First-principles data

CaZnSn in C2/m
functional: r2SCAN+SOC
average volume per atom: 23.9 Å3/atom
experimental value: CaZnSn (P63mc): volume 23.86 Å³/atom (diffraction)

TiIrBi in F-43m
functional: LDA
average volume per atom: 19.8 Å3/atom

K2H2Te in No. 15
functional: PBEsol
average volume per atom: 26.1 Å3/atom

CV2 in No. 164, +1% [0001] uniaxial strain
functional: r²SCAN
average volume per atom: 10.8 Å3/atom
experimental value: unstrained CV2 (Pbcn): volume 10.99 Å³/atom (diffraction)

Li2MgBr4 in No. 65
functional: PBEsol
average volume per atom: 22.9 Å3/atom

BaPbLu4O8 in Amm2, -3% biaxial strain in the (001) plane
functional: r²SCAN
average volume per atom: 14.2 Å3/atom

BaFBr in No. 187
functional: PET-OMAD-S (machine-learned potential)
average volume per atom: 26.1 Å3/atom
experimental value: BaFBr (P4/nmm): volume 25.20 Å³/atom (diffraction)

full-Heusler TiNi2In
functional: OFR2
average volume per atom: 13.8 Å3/atom

ZrTiClF5 in No. 107
functional: HSE06
remark: not the ground state
average volume per atom: 19.4 Å3/atom

CaYLiS3 in No. 12
functional: PET-MAD-S 1.6 (machine-learned potential)
average volume per atom: 21.3 Å3/atom

IrSi2 in No. 140
functional: OFR2
average volume per atom: 14.3 Å3/atom

AuAsO2 in No. 11, (001) biaxial strain, ε = +1.6%
functional: r²SCAN
average volume per atom: 15.7 Å3/atom

Zr4W in No. 87
functional: GAM
average volume per atom: 21.8 Å3/atom

Sr4CdSnP2As2 in No. 6
functional: r²SCAN
average volume per atom: 30.4 Å3/atom

Y2IrSi in Amm2, +1% uniaxial strain along [001]
functional: r²SCAN
average volume per atom: 22.1 Å3/atom

TiTaNbRh in No. 216
functional: r²SCAN
average volume per atom: 16.1 Å3/atom

LaRhTe in No. 216
functional: PBEsol
average volume per atom: 24.7 Å3/atom

ordered Si0.75Ge0.25O2 in No. 47
functional: PBEsol
average volume per atom: 8.2 Å3/atom

KCaCoH6 in F-43m
functional: PET-OMat-S+D3(BJ) (machine-learned potential)
average volume per atom: 10.5 Å3/atom

Na2InGaS4 in I-4
functional: r²SCAN
average volume per atom: 24.6 Å3/atom

ordered Ta1.5Nb1.5Ru in No. 107
functional: PBEsol
average volume per atom: 16.5 Å3/atom

InCu2PSe4 in No. 121
functional: r²SCAN
average volume per atom: 23.9 Å3/atom

ordered CuInSe0.5S0.5Te in No. 5
functional: HSE06
average volume per atom: 26.7 Å3/atom

KLiSe in No. 129, under 1.5 GPa pressure
functional: SCAN
average volume per atom: 23.1 Å3/atom
experimental value: KLiSe (P4/nmm) at ambient pressure: volume 24.62 Å³/atom (diffraction)

AgCu5 in No. 123, under 5 GPa pressure
functional: PBEsol
average volume per atom: 11.9 Å3/atom

YScO3 in Imma, at 10 GPa
functional: LDA
average volume per atom: 11.4 Å3/atom

ordered Ga0.25In0.75P0.25As0.75 in No. 25
functional: MS2
average volume per atom: 26.1 Å3/atom

Pb2LaNbO6 in No. 87
functional: HSE06
average volume per atom: 15.3 Å3/atom

Cu2TeI2Br4 in No. 2
functional: r2SCAN+D3(BJ)
average volume per atom: 30.7 Å3/atom

W2RuAl in I4/mmm
functional: HSE06
average volume per atom: 14.7 Å3/atom

ordered In0.5Al0.25Ga0.25S in No. 8
functional: PET-MAD-S 1.6 (machine-learned potential)
average volume per atom: 24.3 Å3/atom

TlCdRhI6 in No. 149
functional: PET-MAD-S 1.6 (machine-learned potential)
average volume per atom: 39.8 Å3/atom